When NiO (Cmcm) is calculated with LDA, the maximum site-projected spin moment is 1.182 Bohr magnetons. When NiO (rocksalt (cubic), antiferromagnetic, Fm-3m) is measured, the ordered moment is 1.77 μB (for Ni).
When CsFeF6 (R-3m, no. 166) (cell parameters taken from CsOsF6) is calculated with WC, the maximum site-projected spin moment is 2.353 Bohr magnetons.
We ran HSE on FeO (Cmc2_1, no. 36) (cell parameters taken from CoO) and found that its maximum site-projected spin moment is 3.548 Bohr magnetons. In the lab, FeO (Fm-3m) shows an ordered moment of 4.03 μB (for Fe, for the composition Fe₀.₉₉O, at 8 K, by neutron diffraction, on a powder).
When GdAgO2 (R-3m, no. 166) is calculated with HSE, the maximum site-projected spin moment is 6.934 Bohr magnetons.
When MnGa2S4 (I-4, no. 82) (+3% equibiaxial strain in (001)) is calculated with MGGAC, the maximum site-projected spin moment is 4.485 Bohr magnetons.
When NaRuF6 (R-3, no. 148) (-1% equibiaxial strain in (0001)) is calculated with HSE (remark: doubtful: it relaxed to a cell whose proportions differ from the given one's by over 8%), the maximum site-projected spin moment is 1.895 Bohr magnetons, the strain energy E_s is 0.070 meV per atom and the direction-averaged in-plane stress σ_ip (positive for tension) is -0.042 GPa.
We ran r²SCAN+D3(BJ) on HfVI6 (C2/m, no. 12) and found that its maximum site-projected spin moment is 2.635 Bohr magnetons.
We ran r²SCAN on FrRuF6 (R-3, no. 148) (remark: doubtful: two programs disagree under PBEsol) and found that its maximum site-projected spin moment is 1.840 Bohr magnetons.
When Zn5NiO6 (C2/m) (+1.5% shear strain between [100] and [010]) is calculated with AM05, the maximum site-projected spin moment is 1.492 Bohr magnetons.
We ran HSE on TiWS2Te2 (P-6m2, no. 187) (+2% [11-20] uniaxial strain, lateral dimensions fixed) and found that its maximum site-projected spin moment is 0.088 Bohr magnetons.
When PbMnF6 (R-3, no. 148) (cell parameters taken from PbReF6) is calculated with BEEF-vdW, the maximum site-projected spin moment is 2.737 Bohr magnetons.
When Sr2CoZnO2Se2 (P3m1, no. 156) (-1.5% [11-20] uniaxial strain) is calculated with r²SCAN+rVV10 (remark: not the ground state), the maximum site-projected spin moment is 2.328 Bohr magnetons, the strain energy E_s is 1.219 meV per atom and the uniaxial normal stress (compression negative) is -1.296 GPa.
We ran HSEsol on MnAsSe4 (P-1, no. 2) and found that its maximum site-projected spin moment is 3.541 Bohr magnetons.
When Cs2MoOBr5 (I4mm, no. 107) (-3% equibiaxial strain in (001)) is calculated with AM05, the maximum site-projected spin moment is 0.816 Bohr magnetons, the strain energy E_s is 3.085 meV per atom and the direction-averaged in-plane stress σ_ip (positive for tension) is -0.521 GPa.
When OsGaCl6 (R-3m, no. 166) is calculated with HSE12 (remark: not the ground state), the maximum site-projected spin moment is 0.871 Bohr magnetons.
We ran GGA-PBEsol on Sr2IrRuFe2Si4 (C222, no. 21) (remark: doubtful) and found that its maximum site-projected spin moment is 0.254 Bohr magnetons.
When Sr2CuPdCl8 (Fmmm) is calculated with LDA+U (remark: not the ground state), the maximum site-projected spin moment is 0.536 Bohr magnetons.
We ran r²SCAN on AgMn2InTe4 (I-42m) (+0.75% biaxial strain in the (001) plane) and found that its maximum site-projected spin moment is 4.460 Bohr magnetons, its strain energy E_s is 0.428 meV per atom and its direction-averaged in-plane stress σ_ip (positive for tension) is 0.281 GPa.
When Sr2LuFeO6 (Fm-3m) is calculated with r²SCAN (remark: not the ground state), the maximum site-projected spin moment is 2.485 Bohr magnetons.
We ran HSE on NbVF6 (I4/mmm) (+3% biaxial strain in the (001) plane) and found that its maximum site-projected spin moment is 2.446 Bohr magnetons, its strain energy E_s is 19.43 meV per atom and its direction-averaged in-plane stress σ_ip (positive for tension) is 5.711 GPa.
When perovskite GdScO3 (+3% [100] uniaxial strain) is calculated with r²SCAN, the maximum site-projected spin moment is 6.917 Bohr magnetons, the strain energy E_s is 8.374 meV per atom and the uniaxial normal stress (compression negative) is 7.174 GPa.
When Cu3Au-type MnNi3 (+2% [001] uniaxial strain, lateral dimensions fixed) is calculated with HISS, the maximum site-projected spin moment is 4.085 Bohr magnetons. In the lab, unstrained MnNi3 (Cu3Au type, ordered, Pm-3m) shows an ordered moment of 3.18 μB (for Mn, 298 K, neutron diffraction).
We ran PBEsol+SOC on LiFeF4 (I-4, no. 82) and found that its maximum site-projected spin moment is 4.046 Bohr magnetons and its magnitude of the largest atomic orbital magnetic moment is 0.014 Bohr magnetons.
We ran r²SCAN+D3(BJ)-ATM on TiVSn2O8 (Immm) and found that its maximum site-projected spin moment is 0.874 Bohr magnetons.
When FeF4 (Cmmm) (+0.75% uniaxial strain along [100]) is calculated with MS0 (remark: not the ground state), the maximum site-projected spin moment is 3.292 Bohr magnetons.
We ran rSCAN on RuCd2 (P4/mmm) and found that its maximum site-projected spin moment is 0.573 Bohr magnetons.
When Ba2OsBiO6 (R-3, no. 148) (-0.75% [1-100] uniaxial strain) is calculated with GGA-PBEsol (remark: not the ground state), the maximum site-projected spin moment is 1.503 Bohr magnetons.
We ran HSE on CrCdAlF6 (P312) and found that its maximum site-projected spin moment is 2.595 Bohr magnetons.
When CaMgVI6 (P312) (+2% biaxial strain in the (0001) plane) is calculated with r²SCAN+rVV10, the maximum site-projected spin moment is 2.662 Bohr magnetons.
We ran HSE on Ca2VO3 (Immm, no. 71) and found that its maximum site-projected spin moment is 2.409 Bohr magnetons.
We ran r²SCAN on NiCr2SnO6 (R3, no. 146) and found that its maximum site-projected spin moment is 2.602 Bohr magnetons.
We ran HSE12 on OsAlCl6 (R-3m, no. 166) (cell parameters taken from OsTlCl6) and found that its maximum site-projected spin moment is 2.244 Bohr magnetons.